Calculated properties

- ordered Ga0.5Al0.5N [P3m1], V_Ga^{×} center, 36-atom cell: GGA-PBEsol net spin magnetic moment per cell 2.999 Bohr magnetons, maximum local spin moment 0.409 Bohr magnetons
- (0 0 1) Al4GeO8 surface [C2/m], 7.6 Å film: r²SCAN ionization potential 6.92 eV
- (1 0 0) ordered Hg0.8Zn0.2Te surface [Imm2], 6.7 Å film: DFT-LDA surface energy per unit area 0.31 J/m2
- silver gallium bromide AgGaBr4 [C2/m]: PET-OMat-S+D3(BJ) (machine-learned potential) modulus of rigidity (Hill average) 9.12 GPa, E_Hill 23.85 GPa
- HfSi7C8 [Pm], V_Si^{×} center (site 2 of 7), 32-atom cell: HSE (remark: doubtful: the cell, or its vacuum, may be too small for this result) calculated largest energy gap near the Fermi level 2.283 eV, calculated electronic gap between occupied and empty levels 2.283 eV
- In2AlPAs2 [Cm], neutral Al interstitial, 30-atom cell, from the pure elements: GGA-PBEsol (remark: doubtful) E_form 2.70 eV
- In3P2As [P-3m1], C_P center, 1 in 8: DFT-LDA density of electronic states g(E) within roughly 0.4 eV on either side of the Fermi level 0.471 states/eV per atom
- ordered CdS0.25Se0.5Te0.25 [Pm], V_Cd^{×} center (site 3 of 4), 32-atom cell, from the pure elements: GGA-PBE E_form 2.94 eV
- (1 0 0) ordered Sn0.5Si0.5O2 surface [P-42_1m], 4.5 Å film: r²SCAN ionization potential 8.34 eV
- Hf3S4Se2, neutral Se vacancy in a sheet, 27-atom cell: HSE (remark: doubtful) electron affinity χ 4.54 eV
- intermetallic Ru3Ga4 [P-1], Hg_Ga center (6-fold site), under -0.5% of biaxial strain in the (100) plane, 1 in 20: MACE-MPA-0 (machine-learned potential) substitutional energy 1.00 eV
- GaAlNP [P3m1], O_N center (next to 4 Ga), under +0.8% of biaxial strain in the (0001) plane, 12.5% O: GGA-PBE a-axis lattice constant 3.548 Å, length of lattice vector c 11.65 Å, average bond length at the dopant site (4 nearest neighbors) 2.165 Å, ΔV_atom/V_atom -0.099 %
- (0001) hexagonal germania surface, 5.7 Å film: PBE+D3(BJ) calculated direct band gap 1.932 eV [expt.: bulk GeO2 (hexagonal, quartz type, P3121): band gap 6.6 eV]
- ordered AgAsS1.5Te1.5 [Cm]: r²SCAN (remark: doubtful: it includes the strain energy of another functional's geometry) E_form 0.02 eV atom⁻¹
- BiTeCl [P63mc], sheet, 3 layers: HSEsol calculated direct band gap 0.874 eV [expt.: BiTeCl (P63mc): band gap 0.77 eV (an absorption edge that doping may raise slightly, at 5 K, by infrared transmission, on thin flakes)]
- (1 1 0) intermetallic LiCdPtSn surface [F-43m], 6.9 Å film: WC (remark: doubtful) density of electronic states g(E) within roughly 0.2 eV on either side of the Fermi level 0.376 states/eV per atom
- Ge2N2O [Cmc2_1]: GGA-PBEsol calculated E_gap 2.43 eV
- (11-20) ordered In0.5Ga0.5P surface [R-3m], 5.6 Å film: r²SCAN surface energy per unit area 0.80 J/m2
- magnesium lead iodide MgPb3I8 [P2/m], two-dimensional structure, 1 layer: PBEsol+D3 hole effective mass (harmonic mean over directions) 1.422 m_e
- In5GaAs2P4 [P1]: r²SCAN mass density 4.957 g/cm^3, mean nearest-neighbor separation 2.495 Å, a-axis lattice constant 7.210 Å, b-axis length 7.221 Å, length of lattice vector c 7.224 Å, Ga–neighbour distance averaged over the 4 closest atoms 2.417 Å
- Hf2S [P63/mmc], under -0.8% of biaxial strain in the (0001) plane: WC density of electronic states g(E) within roughly 0.4 eV on either side of the Fermi level 0.439 states/eV per atom
- ruthenium iridium oxide RuIrO4 [P-42_1m], Ru_Ir^{×} center, 24-atom cell: r²SCAN mean radial shift ⟨Δr⟩ of the defect's first neighbours (negative if inward) -0.014 Å, maximum host-atom displacement 0.018 Å
- kesterite-type copper zinc silicon selenide, Ga_Zn center, 1 in 4: PBEsol+D3 (remark: doubtful: it includes the strain energy of another functional's geometry) substitutional energy 0.98 eV
- Sr3Zr2SnO9 [Cmmm]: r²SCAN (remark: doubtful) hole effective mass (harmonic mean over directions) 1.227 m_e